First-principles data

| crystal | symmetry | system | method | remark | result | lab value |
|---|---|---|---|---|---|---|
| CuNi<sub>3</sub>In<sub>2</sub> | No. 187 | (0001) biaxial strain, ε = +1% | DFT-PBEsol | doubtful | average in-plane stress (tensile positive) 2.422 GPa | - |
| SnSi<sub>2</sub>Ge<sub>3</sub> | No. 156 | (0001) biaxial strain, ε = -0.5% | DFT-r2SCAN | - | ΔE vs. the undeformed cell 0.717 meV per atom; average in-plane stress (tensile positive) -0.861 GPa | - |
| Na<sub>2</sub>H<sub>2</sub>OTe | No. 6 | - | HSE06@PBE | - | calculated band-gap energy 2.08 eV | - |
| CuSbCl<sub>4</sub> | No. 12 | - | r2SCAN+D3(BJ)-ATM | doubtful | m<sub>h</sub>* (harmonic average over directions) 2.614 m₀ | - |
| Ge<sub>2</sub>OF<sub>5</sub> | No. 12 | - | DFT-PBEsol | doubtful | m<sub>h</sub>* (harmonic average over directions) 2.124 m₀ | - |
| rutile titanium(IV) oxide | No. 136 | at 6 gigapascals | GW (G0W0@PBE) | - | calculated band-gap energy 3.15 eV | TiO2 (rutile, P42/mnm) at ambient pressure: band gap = 3.1 eV (bulk) |
| SrHfZn<sub>6</sub>Ge<sub>3</sub> | No. 174 | +1.6% (0001) biaxial strain, out-of-plane dimension fixed | DFT-PBE | - | calculated band-gap energy 0.00 eV | - |
| ordered MoS<sub>1.5</sub>Se<sub>0.5</sub> | - | 2D form | DFT-PBEsol | - | calculated band-gap energy 1.59 eV | - |
| fcc scandium | - | - | DFT-r2SCAN | - | volume per atom 25.1 Å³/atom | volume = 23.41 Å³/atom (diffraction) |
| Mg<sub>2</sub>AsCl | No. 160 | - | LAK | - | calculated band-gap energy 0.40 eV | - |
| cotunnite-type tin dichloride | No. 62 | (100) biaxial strain, ε = +3% | rev-vdW-DF2 | - | m<sub>h</sub>* (harmonic average over directions) 1.291 m₀; ΔE vs. the undeformed cell 4.542 meV per atom; average in-plane stress (tensile positive) 1.057 GPa | - |
| CdZn<sub>2</sub>S<sub>2</sub>Se | No. 156 | - | Stillinger-Weber (force field) | - | volume per atom 22.2 Å³/atom | - |